DFT results

* Cr2NbMoN4 in P3m1: DFT (PBEsol) volume 9 Å³ per atom
* PdAu3 in C2/m: DFT (PBE) volume 17 Å³ per atom
* In2PAs in P-4m2, uniaxial strain ∥ [100]: +1%: PBE+D3 volume 28 Å³ per atom
* Sn7ZnO8 in Pmm2: r²SCAN+D3(BJ) volume 17 Å³ per atom
* sinoite (disilicon dinitride oxide), uniaxial strain ∥ [100]: -2%: DFT (PBE) volume 12 Å³ per atom [experiment: unstrained Si2N2O (Cmc21): volume = 11.82 Å³/atom (diffraction)]
* HfTi2Nb3C5N in Cm: r2SCAN meta-GGA volume 11 Å³ per atom
* MgZn5O6 in Cm, uniaxial strain ∥ [100]: -3%: MACE-MPA-0 (machine-learned potential) volume 12 Å³ per atom
* TaNb3O8 in Pmmm, (001) in-plane biaxial strain of +1%: r2SCAN meta-GGA volume 12 Å³ per atom
* Cd3ZnS4 in P3m1, (0001) in-plane biaxial strain of -2.4%: DFT-LDA volume 22 Å³ per atom
* PbSnO3 in I4/m, -2% biaxial strain in the (001) plane: DFT (PBEsol) volume 17 Å³ per atom [experiment: unstrained PbSnO3 (Fd-3m): volume = 15.39 Å³/atom (diffraction)]
* GeSb2S4 in I-4m2, at a pressure of 0.5 GPa: SevenNet-l3i5 (machine-learned potential) volume 24 Å³ per atom
* CaTiMoO6 in P312, uniaxial strain ∥ [0001]: -1%: DFT (PBE) volume 13 Å³ per atom
* tin carbide in P63mc, uniaxial strain ∥ [1-100]: -1.5%: DFT (PBEsol) volume 16 Å³ per atom
* HfTiO4 in Pmmm, -3.6% uniaxial strain along [100]: DFT (PBEsol) volume 11 Å³ per atom
* TaWTi2Si4 in Pmm2, (100) in-plane biaxial strain of +1%: PET-OMat-S (machine-learned potential) volume 15 Å³ per atom
* Mo4IrPt2Ag in Pmm2, (001) in-plane biaxial strain of -0.75%: DFT (PBE) volume 15 Å³ per atom
* HfTi2VO8 in Pmmm: CHGNet 0.3.0 (machine-learned potential) volume 11 Å³ per atom
* calcium nitride hydride in P-3m1: PBE+D3(BJ) volume 16 Å³ per atom [experiment: Ca2NH (Fd-3m): volume = 16.28 Å³/atom (293 K, diffraction)]
* Sr2GeMnO6 in P-3m1, at a pressure of 1.5 GPa: MACE-MPA-0 (machine-learned potential) (remark: not the ground state) volume 13 Å³ per atom
* TaW3 in Pm-3n, (110) in-plane biaxial strain of +2%: DFT (PBEsol) volume 17 Å³ per atom
* InAuO in P4/mmm: DFT (PBE) volume 18 Å³ per atom
* InCoAu2Sn2 in Immm: DFT (PBEsol) volume 19 Å³ per atom
* Pb2CdS3 in P-3m1: RPBE volume 26 Å³ per atom
* Mn2PtPd3Ni6 in Pmm2: DFT (PBE) volume 13 Å³ per atom
* TaPtSe4 in P2/m: rev-vdW-DF2 volume 23 Å³ per atom
* molybdenum phosphide in Fm-3m: DFT (PBEsol) volume 15 Å³ per atom [experiment: MoP (P-6m2): volume = 14.35 Å³/atom (diffraction)]
* YVB4 in Pbam: DFT (PBE) volume 10 Å³ per atom
* HgZnSeTe in R3m: DFT-LDA volume 28 Å³ per atom
* SnGe in P63mc: PET-MAD-S 1.6 (machine-learned potential) volume 29 Å³ per atom
* TiV2NbSi8 in Pmm2, (001) in-plane biaxial strain of -1%: r2SCAN meta-GGA volume 14 Å³ per atom
* Mn6PtNi5 in P2/m: PET-OMat-S (machine-learned potential) volume 13 Å³ per atom
* NiAgCu4Al2 in R3m: EAM (force field) volume 14 Å³ per atom